| formula | symmetry | case | measured | theory | remark | result |
|---|---|---|---|---|---|---|
| Ga3B2SbN3As3 | P31m | at 4.5 GPa | - | r²SCAN | - | electronic DOS in a window of about ±0.4 eV centered on the Fermi energy 0.195 states/eV per atom |
| AlB2-type MnB2 | P6/mmm | - | bulk modulus = 169.9 GPa (powder, X-ray diffraction in a diamond anvil cell) | r²SCAN | not the ground state; doubtful | bulk modulus K 157 GPa |
| InTlAg₂Sr₁₂ | Cmmm | - | - | r²SCAN | - | calculated band gap 0.00 eV |
| Sc₄CSeS₂ | P-1 | - | - | BEEF-vdW | doubtful: it includes the strain energy of another functional's geometry | formation enthalpy -1.59 eV/atom |
| ordered Sn₀.₅Si₀.₅O₂ | P312 | +3% biaxial strain in (0001), no Poisson relaxation | - | HSE | - | calculated band gap 3.79 eV |
| Rh4Ga3Ge | R3 | - | - | GGA-PBEsol | - | V/N 13.9 Å^3/atom |
| SbAs3Se6 | P21/m | - | - | PET-OMAD-S+D3(BJ) (machine-learned potential) | - | formation enthalpy -0.13 eV/atom |
| Bi₄Sc₅Te | Immm | - | - | r²SCAN | - | mass density 7.340 g/cm3; avg. NN distance rNN 2.984 Å; lattice constant a 4.237 Å; b 5.988 Å; lattice parameter c 21.19 Å; average distance from the Te site to its 6 nearest neighbors 3.009 Å |
| CoAu₂GeS₄ | Pmn2₁ | moments aligned ferromagnetically | - | HSE | - | net spin moment 0.38 μB/atom |
| VSi | P2₁3 | - | - | r²SCAN | - | V/N 13.1 Å^3/atom |
| ZnCd₂SSe₂ | Cmc2₁ | uniaxial strain ε = +1.2% along [100] | - | HSE | - | V/N 25.8 Å^3/atom |
| CrMoAs2 | Pmc21 | at 8 GPa | - | GGA-PBEsol | - | electronic DOS in a window of about ±0.2 eV centered on the Fermi energy 0.783 states/eV per atom |
| Fe2P2O7 | C2/m | -0.5% uniaxial strain along [010] | - | TPSS | - | net spin moment 0.73 μB/atom |
| B4SbAsP2 | Pm | - | - | HSE | - | d_min(P–first shell) 1.917 Å; first-shell P bond distance (max.) 2.022 Å |
| HgCoRhTa | I-4m2 | - | - | GGA-PBEsol | - | electronic DOS in a window of about ±0.2 eV centered on the Fermi energy 0.455 states/eV per atom; mean carrier speed at the Fermi energy 4.725 10⁵ m/s |
| CoMoTi | Imm2 | - | - | GGA-PBEsol | - | polycrystalline shear wave velocity 2.782 km/s; Debye temperature from elastic constants 390.7 K |
| CClN | I4mm | at p = 2 GPa | - | HSE06+D3 | - | E_onset (α = 10 μm⁻¹) 7.800 eV; reflectance at 589 nm 5.826 %; n at 589 nm 1.636; k (589 nm) 0.000; n at 193 nm 1.943; k (193 nm) 0.000 |
| La12PdAuIn4 | P-62m | -2.25% biaxial strain in the (0001) plane | - | BEEF-vdW | - | calculated band gap 0.00 eV |
| 1T-MnTe₂ | P-3m1 | - | - | LDA | - | electronic DOS in a window of about ±0.2 eV centered on the Fermi energy 0.774 states/eV per atom; mean carrier speed at the Fermi energy 3.227 10⁵ m/s; spin polarisation of the electronic states near the Fermi level -52.33 %; Hill shear modulus 26.71 GPa; isotropic Young's modulus in the Voigt–Reuss–Hill (VRH) scheme 67.19 GPa; C11 99.19 GPa |
| Pt₂Mg₄YSr | Amm2 | uniaxial strain ε = +2% along [100] | - | r²SCAN | - | V/N 23.2 Å^3/atom |
| Ti4ReCo | Cmmm | - | - | GGA-PBEsol | - | Debye temperature from elastic constants 413.5 K |
| SnCa₆Sr₆Si₅ | P-6 | under biaxial strain of -0.75% in the (0001) plane | - | HSE | - | calculated Eg (direct) 0.396 eV |
| FeMnSe3 | Cmc21 | - | - | GGA-PBEsol | - | formation enthalpy -0.34 eV/atom |
| Mn2IrRh2PtAl2 | P-4m2 | P-4m2 order with 67% unlike pairs | - | HSEsol | - | net spin moment 1.18 μB/atom |
| CsLaSeTe | R3m | - | - | PET-OMat-S (machine-learned potential) | - | V/N 40.3 Å^3/atom |
| Ca4Cu8GaGeAs6 | I-42m | - | - | HSE | - | V/N 17.7 Å^3/atom |
| Ti3Sn | Pm-3m | -0.8% biaxial strain in the (001) plane | - | r²SCAN+SOC | doubtful | mean carrier speed at the Fermi energy 1.868 10⁵ m/s |
| Zn₂MgCa₃N₂As₂ | Pm | in the unit cell of Ca₃CdZn₂N₂As₂ | - | HSE | - | calculated band gap 1.21 eV |
| Cu₂CaGeSe₄ | I-4 | - | - | r²SCAN | - | calculated Eg (direct) 0.587 eV |
| PdNiFe₂ | P4/mmm | - | - | EAM (force field) | - | Hill shear modulus 46.80 GPa; isotropic Young's modulus in the Voigt–Reuss–Hill (VRH) scheme 127.0 GPa; C11 173.4 GPa; C12 133.6 GPa; C13 133.0 GPa; C33 180.5 GPa |
| Se | C2/m | - | Se (P3121): density = 4.82 g/cm³ (298 K) | r²SCAN+D3(BJ) | - | mass density 5.851 g/cm3; avg. NN distance rNN 2.637 Å; lattice constant a 6.848 Å; b 3.785 Å; lattice parameter c 5.191 Å; interaxial angle β in the conventional cell 92.19 ° |
| IrFe₄Ti | F-43m | uniaxial strain ε = +1.2% along [001] | - | vdW-DF-cx | - | electronic DOS in a window of about ±0.2 eV centered on the Fermi energy 1.205 states/eV per atom; spin polarisation of the electronic states near the Fermi level -11.43 %; largest single-site spin moment (m_max) 1.675 μ_B |